At the r²SCAN level, Mo2AlSi3 [P4mm] shows a cell volume per atom of 14 A^3/atom.
According to r2SCAN+rVV10, Hg2IrBr8 [C2/m] has a cell volume per atom of 29 A^3/atom.
At the r2SCAN+rVV10 level, Ag₃NpI₈ [No. 166] shows a cell volume per atom of 35 A^3/atom.
At the r²SCAN level, Ba₃Bi₂RuO₉ [No. 2] shows a cell volume per atom of 16 A^3/atom.
According to r2SCAN+U+rVV10, RbInVCl₆ [No. 163] has a cell volume per atom of 29 A^3/atom.
According to r2SCAN+rVV10, PbAl2Se2S2 [Cccm] has a cell volume per atom of 25 A^3/atom.
At the r2SCAN+rVV10 level, BaIr [No. 194] shows a cell volume per atom of 36 A^3/atom.
At the r²SCAN level, LaAu2In2 [P4/nmm] shows a cell volume per atom of 24 A^3/atom.
According to r2SCAN+rVV10, SnGe₃I₈ [No. 166] has a cell volume per atom of 37 A^3/atom.
According to r²SCAN, Au3Cd [Pm-3m] has a cell volume per atom of 18 A^3/atom. In experiments on Au3Cd (P4/mmm), the volume is 17.46 Å³/atom (diffraction).
According to r2SCAN+rVV10, Y3Sb2P [P-3m1] has a cell volume per atom of 27 A^3/atom.
At the r²SCAN level, Sc₆Co₅ [No. 71] shows a cell volume per atom of 17 A^3/atom.
According to r2SCAN+rVV10, BaCeAuSe₃ [No. 63] has a cell volume per atom of 28 A^3/atom.
At the r²SCAN level, Mo2Ru5AlB2 [P4/mbm] shows a cell volume per atom of 12 A^3/atom.
According to r²SCAN, Eu₂PdH₆ [No. 139] has a cell volume per atom of 11 A^3/atom.
At the r2SCAN+U level, Pb₂PtPuO₆ [No. 12] shows a cell volume per atom of 16 A^3/atom.